rhombohedral LaAlO$_{3}$ [No. 167]
functional: PBE0
calculated electronic band gap: 6.2 eV
measured: band gap 5.6 eV (single crystal, optical measurement)

ZrSiC2 [R3m], (11-20) surface, 4.9 Å film
functional: HSE06
calculated electronic band gap: 0.5 eV

NaGeI$_{3}$ [No. 11]
functional: r2SCAN+rVV10
calculated electronic band gap: 2.0 eV

1T-PtS$_{2}$
functional: HSE06
calculated electronic band gap: 1.2 eV
measured: band gap 0.95 eV

MgZn$_{2}$O$_{3}$ [No. 156]
functional: HSE06
calculated electronic band gap: 3.0 eV
measured: MgZn2O3 (alloy, P63mc): band gap 3.99 eV (film, optical transmission)

Hf$_{3}$CN$_{2}$ [No. 71]
functional: revPBE
calculated electronic band gap: 0.0 eV

β-PtI$_{2}$(001) slab, d$_{slab}$ = 13.6 Å
functional: HSE06@PBE
calculated electronic band gap: 1.2 eV

HfSiO$_{4}$(100) slab [No. 31], d$_{slab}$ = 7.5 Å
functional: HSE06@PBE
calculated electronic band gap: 5.2 eV
measured: bulk HfSiO4 (amorphous): band gap 6.0 eV

Hf$_{4}$Nb$_{2}$C$_{3}$N$_{3}$ [No. 6]
functional: PBEsol
calculated electronic band gap: 0.0 eV

MoWTe4 [C2/m], sheet, 1 layer
functional: LDA
calculated electronic band gap: 1.0 eV

ZnCdSeS [No. 6]
functional: LDA
calculated electronic band gap: 0.8 eV
measured: Cd0.5Zn0.5S0.5Se0.5 (wurtzite, P63mc): band gap 2.45 eV (film, 300 K, optical transmission)

SnS$_{2}$(001) slab [No. 227], d$_{slab}$ = 7.9 Å
functional: HSE06@PBE
calculated electronic band gap: 1.8 eV
measured: bulk SnS2 (phase not stated): band gap 2.18 eV (bulk)

MgGeN$_{2}$(11$\bar{2}$0) slab [No. 160], d$_{slab}$ = 9.6 Å
functional: PBE
calculated electronic band gap: 0.8 eV
measured: MgGeN2 (Pna21): band gap 4.28 eV (film, optical transmittance)

Cd5HgS6 [Pm]
functional: MS2
calculated electronic band gap: 1.1 eV

Ga$_{3}$AsP$_{2}$ [No. 36]
functional: B3LYP+D3(BJ)-ATM
calculated electronic band gap: 2.3 eV

YSc$_{4}$N$_{5}$(100) slab [No. 12], d$_{slab}$ = 18.8 Å
functional: PBE
calculated electronic band gap: 0.3 eV

NbC [No. 216]
functional: r2SCAN
calculated electronic band gap: 0.0 eV
measured: NbC (phase not stated): band gap 0 eV (a metal, no gap)

InGa2Al2As5 [I-4m2], (100) surface, 8.1 Å film
functional: revPBE+D3(BJ)
calculated electronic band gap: 1.0 eV

BiSi$_{2}$TaO$_{8}$(100) slab [No. 119], d$_{slab}$ = 10.3 Å
functional: PBE
calculated electronic band gap: 2.4 eV

Na$_{2}$Au$_{3}$, (100)-oriented slab, ca. 7 Å thick, outermost gold exchanged for silver
functional: PBE
calculated electronic band gap: 0.0 eV

ordered MgI$_{1.25}$Br$_{0.75}$, two-dimensional (2D) nanosheet
functional: HSE06@PBE
calculated electronic band gap: 4.7 eV

AlPO$_{4}$ [No. 4]
functional: PBEsol
calculated electronic band gap: 5.5 eV
measured: AlPO4 (phase not stated): optical gap 8.1 eV

ordered GaTe$_{0.5}$Se$_{0.5}$ [No. 160], two-dimensional (2D) nanosheet, 2 layers thick
functional: r2SCAN+D4
calculated electronic band gap: 1.3 eV
measured: GaTe0.5Se0.5 (alloy, monoclinic, C2/m): band gap 1.8 eV (nanostructure, photoluminescence)

zinc-blende BP [F-43m]
functional: HSE06
calculated electronic band gap: 2.0 eV
measured: band gap 2.0 eV (adamantine, 300 K)